Simulation summary

Task: estimate the DFT-r2SCAN result for MnSr3N3 [P63/m].
Answer: site-resolved magnetic moment (Mn) 1.29 μB

Q: What does r²SCAN+rVV10 give for BiCe3Rb4Te8 [R-3m]?
A: The site-resolved magnetic moment (Ce) is 1.04 μB.

Task: estimate the DFT-r2SCAN result for Li4CrU3S8 [C2/m].
Answer: site-resolved magnetic moment (Cr) 3.52 μB

Task: estimate the DFT-r2SCAN result for Mn3V3Si2 [R32].
Answer: site-resolved magnetic moment (V) -0.76 μB, site-resolved magnetic moment (Mn) 1.86 μB and site-resolved magnetic moment (Si) -0.05 μB

Task: estimate the DFT-r2SCAN result for AgCu2La5 [I4/mcm].
Answer: site-resolved magnetic moment (Ag) 0.06 μB

Q: What does DFT-r2SCAN give for ZnFe2 [I41/amd]?
A: The site-resolved magnetic moment (Zn) is -0.09 μB.

Task: estimate the DFT-r2SCAN result for Pu3ScNa4S8 [R-3m].
Answer: site-resolved magnetic moment (Sc) 0.04 μB and site-resolved magnetic moment (Pu) 4.72 μB

Q: What does r²SCAN+rVV10 give for IrOF2 [Pca21]?
A: The site-resolved magnetic moment (Ir) is 0.35 μB and the site-resolved magnetic moment (O) is 0.20 μB.

Q: What does r²SCAN+rVV10 give for CaPaCl6 [R-3]?
A: The site-resolved magnetic moment (Pa) is 0.93 μB.

Task: estimate the DFT-r2SCAN result for Y2MgCo9 [R3m].
Answer: site-resolved magnetic moment (Mg) -0.10 μB

Q: What does r²SCAN+rVV10 give for CeAg3Te3 [R-3]?
A: The site-resolved magnetic moment (Ce) is 1.05 μB.

Q: What does DFT-r2SCAN give for SrCuMnSe3 [P21/m]?
A: The site-resolved magnetic moment (Cu) is -0.08 μB and the site-resolved magnetic moment (Mn) is 4.04 μB.

Q: What does DFT-r2SCAN give for Rb2NaRuF6 [Fm-3m]?
A: The site-resolved magnetic moment (F) is 0.00 μB.

Q: What does DFT-r2SCAN give for V2WMn [F-43m]?
A: The site-resolved magnetic moment (W) is -0.32 μB and the site-resolved magnetic moment (Mn) is 1.48 μB.

Q: What does DFT-r2SCAN give for ordered Fe2CoGe0.5Si0.5 [P-4m2]?
A: The site-resolved magnetic moment (Co) is 1.27 μB, the site-resolved magnetic moment (Ge) is -0.04 μB and the site-resolved magnetic moment (Si) is -0.07 μB.

Q: What does r²SCAN+U give for MnNiBa2ClF7 [P21/m]?
A: The site-resolved magnetic moment (Ni) is -1.71 μB and the site-resolved magnetic moment (Mn) is 4.17 μB.

Task: estimate the DFT-r2SCAN result for CoHfAs2 [P4/nmm].
Answer: site-resolved magnetic moment (Co) 1.03 μB

Task: estimate the DFT-r2SCAN result for Zr2Fe3Ir [R-3m].
Answer: site-resolved magnetic moment (Zr) -0.49 μB, site-resolved magnetic moment (Fe) 2.73 μB and site-resolved magnetic moment (Ir) 0.40 μB

Q: What does DFT-r2SCAN give for Mo2PaO8 [Cm]?
A: The site-resolved magnetic moment (Pa) is 0.11 μB.

Task: estimate the r²SCAN+U+rVV10 result for InCrF6 [C2/m].
Answer: site-resolved magnetic moment (Cr) 2.40 μB

Task: estimate the DFT-r2SCAN result for ZnSrBa2 [P4/mmm].
Answer: site-resolved magnetic moment (Ba) 0.03 μB, site-resolved magnetic moment (Sr) 0.06 μB and site-resolved magnetic moment (Zn) 0.12 μB

Experiment gives CsNiF3 (P63/mmc) an ordered moment of 2.26 μB (for Ni, neutron diffraction).
Task: estimate the r²SCAN+U result for hexagonal cesium nickel fluoride [P63/mmc].
Answer: site-resolved magnetic moment (Ni) 1.73 μB and site-resolved magnetic moment (F) 0.07 μB

Task: estimate the DFT-r2SCAN result for BiPd9Ni2 [P4/mmm].
Answer: site-resolved magnetic moment (Ni) 1.20 μB

Q: What does r²SCAN+U give for huanghoite-(Ce) (BaCeC2O6F)?
A: The site-resolved magnetic moment (Ce) is 0.94 μB.